First-principles data

Within DFT-r2SCAN, In$_7$Mn$_8$La$_{21}$C$_{12}$ (Fm$\bar{3}$m) is found to have a maximum integrated spin magnetization within an atomic sphere of 2.11 Bohr magnetons and an energy of the lowest competing magnetic order relative to the lowest altermagnetic order of -103 meV per magnetic atom.
Within r2SCAN+rVV10, chromium germanium telluride (CrGeTe$_3$) (Cmc2$_1$) is found to have a maximum integrated spin magnetization within an atomic sphere of 3.09 Bohr magnetons, a mean spin splitting ⟨ΔE$_s$⟩ of the filled bands (topmost 1 eV) of 0.039 eV, a splitting between spin-up and spin-down bands averaged over the bottom 1 eV of empty states of 0.040 eV, a maximum current spin polarization of 6 % and an energy of the lowest competing magnetic order relative to the lowest altermagnetic order of 0.4 meV per magnetic atom. Experimentally, CrGeTe3 (layered van der Waals crystal, ferromagnetic, R-3) has an ordered moment of 3 μB (single crystal, for Cr, 10 K, magnetization).
Zn$_5$Pt$_6$Mn (Cmmm) was studied in DFT-r2SCAN, where its maximum integrated spin magnetization within an atomic sphere equals 4.05 Bohr magnetons.
Nb$_4$NiC$_2$S$_4$ (P2/m) was studied in DFT-r2SCAN, where its maximum integrated spin magnetization within an atomic sphere equals 1.13 Bohr magnetons.
Within DFT-r2SCAN, Ga$_2$Ni$_3$Mn (P4/mmm) is found to have a maximum integrated spin magnetization within an atomic sphere of 3.75 Bohr magnetons.
CaAc2CoO6 (P21/c) was studied in r2SCAN+U, where its maximum integrated spin magnetization within an atomic sphere equals 1.01 Bohr magnetons and its energy of the lowest competing magnetic order relative to the lowest altermagnetic order equals -0.4 meV per magnetic atom.
Within DFT-r2SCAN, Ru$_2$CaO$_6$ (Pnma) is found to have a maximum integrated spin magnetization within an atomic sphere of 1.26 Bohr magnetons and an energy of the lowest competing magnetic order relative to the lowest altermagnetic order of -22 meV per magnetic atom.
Zn$_2$Rh$_4$MnZr (P4/mmm) was studied in DFT-r2SCAN, where its maximum integrated spin magnetization within an atomic sphere equals 3.86 Bohr magnetons.
pentlandite-type RhCo$_8$S$_8$ was studied in DFT-r2SCAN, where its maximum integrated spin magnetization within an atomic sphere equals 0.43 Bohr magnetons.
AlFe$_6$Ta$_5$ (Immm) was studied in DFT-r2SCAN, where its maximum integrated spin magnetization within an atomic sphere equals 1.58 Bohr magnetons and its energy of the lowest competing magnetic order relative to the lowest altermagnetic order equals -61 meV per magnetic atom.
CoPd2S2 (Ibam) was studied in DFT-r2SCAN, where its maximum integrated spin magnetization within an atomic sphere equals 0.67 Bohr magnetons.
Within r2SCAN+U+rVV10, UMnLi$_2$Cl$_8$ (P2/m) is found to have a maximum integrated spin magnetization within an atomic sphere of 4.44 Bohr magnetons.